At the PBEsol level, Cu₂Sc (space group I4/mmm, tetragonal) shows a lattice constant a of 3.254 Å, a c lattice constant of 8.260 Å, a crystallographic density Dx of 6.533 g/cm^3, an average nearest-neighbour interatomic distance of 2.642 Å, a minimum first-shell distance around Sc of 2.690 Å and a first-shell Sc bond distance (max.) of 2.714 Å. According to rVV10, Au₃Co₂In₃ (space group P3m1, trigonal) (-1.5% uniaxial strain parallel to [0001]) has a lattice constant a of 3.954 Å, a c lattice constant of 12.75 Å, a crystallographic density Dx of 10.13 g/cm^3, an average nearest-neighbour interatomic distance of 2.652 Å, a minimum first-shell distance around Au of 2.461 Å and a first-shell Au bond distance (max.) of 2.941 Å. At the RPBE level, AuPd₂PtZn₄ (space group Pmmm, orthorhombic) (remark: doubtful: it includes the strain energy of another functional's geometry) shows a ΔHf of -0.4 eV/atom. At the PET-MAD-S 1.6 (machine-learned potential) level, Ag₂AsClTl₂ (space group Pmn2₁, orthorhombic) (+2% uniaxial strain parallel to [001]) shows a total energy per atom referenced to zero strain of 0.834 meV atom⁻¹ and a uniaxial stress (tension positive) of 0.494 GPa. According to PBEsol, LiMgPt4 (space group P-6) (+3.6% biaxial strain in the (0001) plane, other dimensions held) has an average nearest-neighbour interatomic distance of 2.789 Å, a minimum first-shell distance around Mg of 2.806 Å and a first-shell Mg bond distance (max.) of 2.835 Å. At the PET-MAD-S 1.6 (machine-learned potential) level, Ga₂GeMgN₄ (space group Pmm2, orthorhombic) (-1% (001) biaxial strain) shows a lowest zone-center optical phonon frequency (negative if imaginary) of 140.5 cm^-1. According to MACE-MPA-0 (machine-learned potential), Br₂Cu₃I (space group P-3m1, trigonal) has a lowest zone-center optical phonon frequency (negative if imaginary) of -50.34 cm^-1. At the revPBE level, Ba₃Hf₂O₉Zr (space group P4/mmm, tetragonal) shows an effective mass of electrons of 0.50 m0. At the PET-OMat-S (machine-learned potential) level, Ta2MoCo9 (space group R-3m) (+0.8% uniaxial strain along [0001]) shows a V/N of 12 Å³/atom. At the revTPSS level, B2 CoTi (space group Pm-3m) shows a mean Fermi speed of 3.949 10⁵ m/s and a maximum local spin moment of 1.007 μB. According to MACE-MPA-0 (machine-learned potential), O₆PbSrZr₂ (space group I-42m, tetragonal) (-1.5% (001) biaxial strain) has a V/N of 14 Å³/atom. At the PBEsol level, ThCr2Si2-type As₂BaFe₂ (+1% (001) biaxial strain) shows a DOS within ~0.2 eV of EF of 0.572 states/eV per atom, a total energy per atom referenced to zero strain of 1.405 meV atom⁻¹ and a mean in-plane stress (negative in compression) of 1.317 GPa. At the PBEsol level, Ag₁₀LaNa (space group P6/mmm, hexagonal) shows a calculated band gap Eg of 0.0 eV. According to PET-OMat-S (machine-learned potential), Al4PN2Sb (space group Pmm2) has a ΔHf of -0.6 eV/atom. At the PW91 level, B2 RuSc (+1.5% (001) biaxial strain) shows a DOS within ~0.2 eV of EF of 0.962 states/eV per atom and a mean Fermi speed of 4.946 10⁵ m/s. According to RPBE, C₃Nb₂Ta (space group Amm2, orthorhombic) (keeping the TaNb₂N₃ lattice) has a DOS within ~0.2 eV of EF of 0.737 states/eV per atom. At the PBE level, CNTi₂ (space group P-3m1, trigonal) (+1.5% uniaxial strain parallel to [0001]) shows a DOS within ~0.2 eV of EF of 0.405 states/eV per atom, a mean Fermi speed of 3.814 10⁵ m/s, a total energy per atom referenced to zero strain of 3.492 meV atom⁻¹ and a uniaxial stress (tension positive) of 7.687 GPa. According to PBE+U, Cs2Bi2Fe2O7 (space group P-3m1) has a lattice constant a of 6.123 Å and a c lattice constant of 9.127 Å. According to GW (G₀W₀@PBE), CdI2-type HfSe₂ has a calculated band gap Eg of 0.9 eV. Experiment gives it a band gap of 1.13 eV (1T octahedral layered). According to r2SCAN, Mn2PtPdNi4 (space group Pmmm) has a DOS within ~0.2 eV of EF of 0.502 states/eV per atom, a spin polarisation of the electronic states near the Fermi level of -22.98 % and a maximum local spin moment of 3.747 μB. At the PBEsol level, ordered MnZr₀.₅Ti₀.₅O₃ (space group R3, rhombohedral) (remark: not the ground state; doubtful) shows a ΔHf of -2.4 eV/atom. At the PBE level, a 2D sheet of C₂CoN₂S₂ (isotropic in-plane strain of +2%) shows a maximum local spin moment of 0.765 μB. According to PBE, anatase HfO₂ has a crystallographic density Dx of 8.213 g/cm^3, an average nearest-neighbour interatomic distance of 2.067 Å, a lattice constant a of 4.006 Å, a c lattice constant of 10.61 Å and an average nearest-neighbor distance at the 6-coordinate Hf site of 2.092 Å. In the lab, HfO2 (phase not stated) shows a density of 10.108 g/cm³ (X-ray diffraction). According to PBE, cubic Laves phase CaPt₂ has a crystallographic density Dx of 12.46 g/cm^3, an average nearest-neighbour interatomic distance of 2.883 Å, a lattice constant a of 7.712 Å and an average nearest-neighbor distance at the 6-coordinate Pt site of 2.726 Å. Measurements on it find a = 7.614 Å (MgCu2 type).